Task: estimate the HSE03 result for cubic ordered Hf0.75Ti0.25C (Pm-3m).
Answer: minimum optical phonon frequency ω_min at the Γ point (imaginary modes negative) 154.8 cm-1

Q: What does hybrid DFT (HSE06) give for hexagonal Li-Ru compound Li3Ru (P63/mmc) (in the unit cell of Mg3Ru)?
A: The net magnetization is 0.40 μB/atom.

Q: What does DFT (r2SCAN) give for Sr3V2O8 (R-3m)?
A: The lattice parameter along the a axis is 5.609 Å, the lattice parameter c is 20.12 Å, the density ρ is 4.478 g/cm³ and the mean NN distance is 1.883 Å.
When it is measured, a = 5.619, c = 20.105 Å (powder, 295 K, combined X-ray and neutron Rietveld refinement).

Q: What does DFT (LDA) give for tetragonal Au-Ag-Zn compound Au2AgZn (P4/mmm)?
A: The volume per atom is 15.6 Å3/atom.

Task: estimate the GW (G₀W₀@r2SCAN) result for rhombohedral ordered Ga0.4Al0.6N (R3m).
Answer: calculated band gap Eg 4.39 eV
In the lab, Ga0.4Al0.6N (alloy, wurtzite, P63mc) shows a band gap of 4.72 eV (film, 295 K, optical transmission).

Task: estimate the r2SCAN+rVV10 result for MnP-type nickel monosilicide (+2% [100] uniaxial strain, lateral dimensions fixed).
Answer: N(E) within ~0.2 eV of EF 0.238 states/eV per atom, E_strained − E_unstrained 4.616 meV/atom and tension-positive uniaxial stress 6.155 GPa

Q: What does optB86b-vdW give for orthorhombic SnS (tin(II) sulfide) (Pnma) (+2.4% [001] uniaxial strain, lateral dimensions fixed)?
A: The E_strained − E_unstrained is 1.659 meV/atom and the tension-positive uniaxial stress is 0.912 GPa.

Task: estimate the DFT (r2SCAN) result for zinc-blende gallium(III) phosphide (remark: doubtful).
Answer: mean phonon thermal conductivity κph at a temperature of 300 K 103.0 W/mK and average lattice thermal conductivity of the isotopically pure crystal at 300 K 114.3 W/mK
In experiments on it, the thermal conductivity is 100 W/(m K) (300 K).

Task: estimate the rVV10 result for hexagonal MoSe2Te2Ti (P-6m2) (remark: without LO-TO splitting).
Answer: maximum zone-center phonon frequency (no LO-TO splitting) 307 cm-1

Task: estimate the DFT (PBEsol) result for rhombohedral ordered Sc0.5Ga0.5N (R3m).
Answer: volume per atom 12.8 Å3/atom

Q: What does HISS give for 4H hexagonal elemental silver (uniaxial strain ∥ [11-20]: -1.2%) (remark: without LO-TO splitting)?
A: The maximum zone-center phonon frequency (no LO-TO splitting) is 152 cm-1.

Q: What does BEEF-vdW give for trigonal ordered AlAs0.25Sb0.75 (P3m1) (remark: without LO-TO splitting)?
A: The maximum zone-center phonon frequency (no LO-TO splitting) is 342 cm-1.